Simulation summary

Within r2SCAN+D3(BJ), BaCaGe4O10 [P1, no. 1] (remark: doubtful: it includes the strain energy of another functional's geometry) is found to have an energy of mixing from CaGe2O5 and BaGe2O5 in the P-1 structure of 13.14 meV/atom.
La2Pt2SbP [P3m1] was studied in DFT (PBEsol) (remark: doubtful), where its resistivity from phonons at 300 K (in the basal plane) equals 60.65 μΩ cm, its resistivity from phonons at 300 K (along c) equals 423.9 μΩ cm, its electron-phonon coupling constant λ equals 0.337 and its electrons' mean free path at 300 K equals 4.700 nm.
Within r2SCAN meta-GGA, Hf2CuPdAl2 [C2/m, no. 12] is found to have a density of 9.894 g/cm³, a mean distance to the nearest neighbour of 2.716 Å, a lattice constant a of 8.859 Å, a lattice constant b of 5.229 Å, a lattice constant c of 5.158 Å and a β of the conventional cell of 125.3 °.
HP-bismuth oxide was studied in DFT (PBEsol), where its volume equals 15.4 Å³/atom. In experiments on Bi2O3 (P-421c), the volume is 16.91 Å³/atom (diffraction).
Within rev-vdW-DF2, ZnGeSe2 [R3m, no. 160] (remark: without LO-TO splitting) is found to have a highest zone-center phonon frequency of 220 cm-1.
Within Hartree-Fock, RuSi4P4 [P1, no. 1] is found to have a volume of 17.9 Å³/atom.
Within DFT (PBEsol), Y2GaSi2 [Immm] (remark: without LO-TO splitting) is found to have a highest zone-center phonon frequency of 389 cm-1.
ScCu2Si2 [Fmmm, no. 69] was studied in r2SCAN meta-GGA, where its volume equals 14.5 Å³/atom.
HfPdAgGa [F-43m, no. 216] (fixed HfPdCuGa cell) was studied in r2SCAN+rVV10, where its density of states within about 0.2 eV of the Fermi level equals 0.305 states/eV per atom and its mean Fermi velocity equals 5.855 10⁵ m/s.
Li2Ca4PNSe2 [I4/mmm, no. 139] was studied in r2SCAN meta-GGA, where its static dielectric constant equals 43.0.
Ta2Mn2Ir3Rh [Fmmm, no. 69] was studied in HLE17, where its calculated band gap equals 0.00 eV.
Within HSE06 hybrid DFT, CoAsS4 [C2/m, no. 12] (remark: doubtful: it includes the strain energy of another functional's geometry) is found to have a formation energy of -0.23 eV/atom.
InB3P3As [P3m1, no. 156] was studied in DFT-LDA, where its density of states within about 0.2 eV of the Fermi level equals 0.192 states/eV per atom.
Within optPBE-vdW, TiZr2N [Immm, no. 71] is found to have a formation energy of -0.99 eV/atom.
Within r2SCAN meta-GGA, NaLuO2 [P63/mmc, no. 194] (uniaxial [1-100] strain of +2%) is found to have an energy relative to the unstrained cell of 3.747 meV/atom and a uniaxial stress, positive in tension of 4.502 GPa.
Sn9C [R3m, no. 160] was studied in DFT-LDA, where its calculated band gap equals 0.00 eV.
Na2AuCoO4 [Cm, no. 8] (biaxially strained by +1.5% in the (100) plane) was studied in r2SCAN+rVV10, where its net magnetic moment equals 0.00 μB/atom.
Within optB86b-vdW, Ti2Al [Cmcm, no. 63] (fixed V2Al cell) is found to have a net magnetic moment of 0.13 μB/atom.
Within DFT-LDA, platinum(II) sulfide [P42/m, no. 84] (uniaxial [110] strain of -1.5%) (remark: doubtful: the gap is so narrow that the bands may be crossed or inverted) is found to have a calculated band gap of 0.12 eV. When unstrained PtS (P42/mmc) is measured, the band gap is 0.64 eV (thermal gap).
RhAl [P42/mmc] was studied in DFT (PBEsol), where its density of states within about 0.2 eV of the Fermi level equals 0.652 states/eV per atom.
Ti2SnN [R-3m] was studied in HSE06 hybrid DFT (remark: without LO-TO splitting), where its highest zone-center phonon frequency equals 602 cm-1.
Within v2-sregTM, NiSbO2 [C2221, no. 20] (uniaxial [100] strain of +3%) is found to have a density of states within about 0.2 eV of the Fermi level of 0.123 states/eV per atom, a spin polarisation near the Fermi level of -62.16 % and a largest spin moment on one atom of 0.986 μB.
MgCdVO4 [Cm, no. 8] was studied in HSE12, where its net magnetic moment equals 0.14 μB/atom.
Within B3LYP, BaCaTe2 [R3m] (on the lattice of BaSrTe2) is found to have a calculated band gap of 2.92 eV.